First-principles data

| Crystal | Symmetry | System | measured | Method | Result |
|---|---|---|---|---|---|
| YNiGa | Pnma | (201) surface, no spin | - | r²SCAN | WF 3.47 eV |
| moganite (SiO$_{2}$) | C2/c | - | SiO2 (amorphous, fused quartz glass): density 2.2 g/cm³ (293 K); SiO2 (phase not stated): cohesive energy 1857 kJ/mol (atomisation enthalpy) | r2SCAN+rVV10 | density ρ 2.74 g cm⁻³; decomposition energy (negative if stable) -377 meV per atom; cohesive energy E$_{c}$ 6.56 eV atom⁻¹ |
| Pb$_{3}$TiO$_{5}$ | P2$_{1}$ | - | - | r2SCAN+rVV10 | average volume per atom 17.3 Å^3/atom |
| Ag2HgSiSe3S | Cm | - | - | HSE06+D3 | calculated smallest direct gap 1.33 eV; bandgap calculated with spin–orbit coupling (SOC) 1.17 eV; density ρ 6.23 g cm⁻³; decomposition energy (negative if stable) 40 meV per atom |
| Zr$_{4}$CuN$_{2}$ | I4/mmm | neutral N vacancy, N-rich | - | r²SCAN | formation energy 4.09 eV |
| Pt2Si | I4/mmm | - | volume 15.49 Å³/atom (diffraction) | r²SCAN | average volume per atom 15.4 Å^3/atom |
| Sc$_{3}$Sn | P6$_{3}$/mmc | (20-21) surface | - | r²SCAN | WF 3.52 eV |
| Ti$_{3}$MoRe$_{2}$ | Cmmm | (111) surface | - | r²SCAN | specific surface energy 2.81 J/m2 |
| YAlGeO$_{5}$ | Pbam | (211) surface | - | r²SCAN | specific surface energy 1.53 J/m2 |
| Ca2LaTaO6 | Pc | - | - | HSE06 | calculated VBM–CBM gap 5.79 eV |
| KAgBiCl5 | P-1 | no spin | - | HSEsol | average volume per atom 31.1 Å^3/atom |
| Ag4Ta7SbF48 | P1 | (101) surface | - | r2SCAN+D4 | specific surface energy 0.20 J/m2 |
| Mg7CdIn8Se16S4 | P3m1 | - | - | HSE06+D3 | magnetic moment per atom 0.00 μB/atom |
| Ba$_{2}$LaAsO$_{6}$ | Fm-3m | - | - | GGA-PBEsol | formation enthalpy -2.62 eV atom⁻¹ |
| LaAu2 | Imma | (031) surface | - | GGA-PBEsol | WF 3.23 eV |
| Mg$_{8}$Be$_{7}$SnTe$_{16}$ | I-4 | - | - | HSEsol | magnetic moment per atom 0.00 μB/atom |
| orthorhombic PdS2 | Pbca | neutral S vacancy | - | r²SCAN | net moment change per monovacancy (ΔM$_{vac}$) 0.00 Bohr magnetons |
| YNbGe | P4/nmm | - | - | r²SCAN | shear modulus of elasticity 56 GPa; E 143 GPa |
| CeSmSi | I4/mmm | - | - | r2SCAN+rVV10 | average volume per atom 25.1 Å^3/atom |
| Nd$_{4}$Cu$_{2}$O$_{7}$ | C2/m | - | - | r²SCAN | formation enthalpy -2.89 eV atom⁻¹ |
| InSbSe | Pm | - | - | DD-r2SCANH with spin-orbit coupling | bandgap difference (lowest direct − fundamental, DD-r2SCANH) 0.31 eV |
| CaNi47Cu16 | I4/mmm | - | - | r²SCAN | bulk modulus B 193 GPa |
| HfV2O6 | C2/m | - | - | r2SCAN+U | bulk modulus B 77 GPa |
| Mg6TiO8 | Fm-3m | - | - | r2SCANh | calculated VBM–CBM gap 5.14 eV |